Computed values

r2SCAN+rVV10 predicts that C6H20BGaO (P-1) has a volume per atom of 8.4 Å³ per atom. Measurements on it find a volume of 9.39 Å³/atom (190 K, diffraction).

r²SCAN predicts that Sc2ZrGa9 (P4/mmm) has a reflectance dip wavelength of 740 nm and a dip reflectivity R_dip of 60 %.

r²SCAN predicts that Y4PdSn8 (Pmm2) has a formation energy per atom of -0.65 eV per atom.

r²SCAN predicts that TaFeCo (Imma) has a d ln M/d ln V of 1.94 and a B of 183 GPa.

r²SCAN predicts that Sc2Mg2Pd3 (R-3m) has a Fermi-level density of states of 0.57 per eV per atom.

r²SCAN predicts that CsNaSiH6 (P312) has a formation energy per atom of -0.16 eV per atom.

r²SCAN gives Sr2In3Ge (Pmm2) a ρλ along the worst axis of 37.1 ×10⁻¹⁶ Ω m².

r2SCAN+rVV10 predicts that La5As4Se (C2/m) has an average volume of lanthanum atoms by Bader partitioning of 23.1 Å³, an average volume of arsenic atoms by Bader partitioning of 35.5 Å³ and an average volume of selenium atoms by Bader partitioning of 34.2 Å³.